Calculated properties

CsNbCl6 (R-3), at 8 GPa by CHGNet 0.3.0 (machine-learned potential) -> mean atomic volume 23 Å³/atom
NiAu2Zn (Pmmm) by HSE06 -> K_0 147 GPa
MgZn2S3 (I-4m2), at 2 GPa by r2SCAN -> isotropic average of the lattice thermal conductivity tensor at 300 K 17.09 W/m·K, phonon thermal conductivity κ_ph in the plane normal to c at 300 K 18.57 W/m·K, direction-averaged lattice contribution to the thermal conductivity at 300 K with every element isotopically pure 17.83 W/m·K
monoclinic ordered Ti0.5Zr0.5Si (C2/m) by optB86b-vdW -> electronic DOS in a window of about ±0.2 eV centered on the Fermi energy 0.554 states/eV per atom, mean Fermi velocity ⟨v_F⟩ 4.186 10⁵ m/s
monoclinic VTaGe2Si2 (C2/m) by MACE-MPA-0 (machine-learned potential) (remark: without LO-TO splitting) -> highest optical phonon frequency at Γ 303 cm^-1
rhombohedral ZnCd4SeTe4 (R3m) by Stillinger-Weber (force field) -> C44 18.86 GPa, ν (Hill average) 0.300, polycrystalline longitudinal sound velocity 3.610 km s⁻¹, isotropic aggregate V_S 1.929 km s⁻¹, θ_D from elastic constants 203.2 K
tetragonal Al4Zn3La2Mg (P-4m2) by AM05 -> calculated bandgap 0.0 eV
La2Co5PtAl4 (Cmmm) by PET-OMat-S (machine-learned potential) -> mean atomic volume 16 Å³/atom
monoclinic ordered Sn0.25Si0.75 (P2/m) by optPBE-vdW -> mean atomic volume 24 Å³/atom
TiTaNiAu (P4mm) by SevenNet-l3i5 (machine-learned potential) -> mean atomic volume 16 Å³/atom
cubic Mg2RbCsCl6 (Fm-3m) by LDA -> K_0 41 GPa
rhombohedral Ga7P2As3Sb2 (R3m) by r2SCAN (remark: without LO-TO splitting) -> highest optical phonon frequency at Γ 362 cm^-1
rhombohedral GaAuPdCa (R3m) by r2SCAN+SOC -> electronic DOS in a window of about ±0.2 eV centered on the Fermi energy 0.418 states/eV per atom, mean Fermi velocity ⟨v_F⟩ 7.673 10⁵ m/s
tetragonal MnTiSb (P4/nmm) by LAK -> E_f 0.0 eV atom⁻¹
monoclinic Ti2ZrY3N6 (C2/m) by PBEsol+DMFT -> largest paramagnetic-state d-shell local moment at long times 0.103 μB, largest instantaneous d-shell magnetic moment 1.374 μB, mass enhancement m*/m 1.123
rhombohedral TlRb2NaI6 (R-3) by r2SCAN (remark: without LO-TO splitting) -> highest optical phonon frequency at Γ 136 cm^-1
RbCl2F (P4/mmm), -0.5% uniaxial strain along [100] by SCAN -> strain energy 0.135 meV/atom, stress along the uniaxial loading direction (positive for tension) -0.127 GPa
tetragonal AuNb7 (P4/mmm) by optPBE-vdW -> C33 257.1 GPa, C44 43.74 GPa, ν (Hill average) 0.389, polycrystalline longitudinal sound velocity 4.860 km s⁻¹, isotropic aggregate V_S 2.071 km s⁻¹, θ_D from elastic constants 265.3 K
tetragonal Na2KCsSe2 (P4mm) by HSE06 -> mean atomic volume 32 Å³/atom
orthorhombic Ga2In2AsSb3 (Pmm2), +2% biaxial strain parallel to (100) by PBEsol -> strain energy 6.678 meV/atom, average in-plane normal stress (+ tensile, − compressive) 1.842 GPa
monoclinic SnSi4Ge2C (Pm), +2% biaxial strain parallel to (001) by PET-OMAD-S (machine-learned potential) -> lowest ω_opt(Γ) (< 0 if imaginary) 64.34 cm^-1
rhombohedral In4Ca2S7O (R3m) by PBEsol -> electron effective mass 0.26 m_0
orthorhombic ordered Nb3Mo0.5W1.5 (Amm2) by r2SCAN -> average distance between W and its 8 nearest neighbours 2.791 Å
tetragonal CuNa2RbS2 (I4/mmm) by r2SCAN -> E_f -1.1 eV atom⁻¹
tetragonal Bi2O2Se (bismuth oxyselenide) (I4/mmm), (100) biaxial strain, ε_∥ = +3%, ε_⊥ = 0 by HSE06 -> calculated min. direct gap 1.710 eV, strain energy 18.63 meV/atom, average in-plane normal stress (+ tensile, − compressive) 5.058 GPa
orthorhombic TlCs2Cl3 (Immm) by AM05 -> calculated min. direct gap 4.169 eV
tetragonal Sb2Se (P4/nmm) by r2SCAN+D3(BJ) (remark: without LO-TO splitting) -> highest optical phonon frequency at Γ 161 cm^-1
BaZrN2 (P4/nmm) by HSE06 -> calculated min. direct gap 2.106 eV [observed: smallest direct gap 1.99 eV (298 K, diffuse reflectance)]
tetragonal CuNi2Nb (P4/mmm), at the lattice parameters of NbIr2Cu by MGGAC -> electronic DOS in a window of about ±0.2 eV centered on the Fermi energy 1.144 states/eV per atom, mean Fermi velocity ⟨v_F⟩ 1.909 10⁵ m/s, spin polarisation near the Fermi level 76.56 %, maximum local spin moment 0.611 μB
trigonal Ga5InAs6 (P31m) by SCAN+rVV10 -> E_f -0.3 eV atom⁻¹
tetragonal Cu2RhMg (P4/mmm) by PBEsol -> K_0 144 GPa
tetragonal Ni2TiHfGe4 (P4mm) by PET-OMat-S (machine-learned potential) -> E_f -0.5 eV atom⁻¹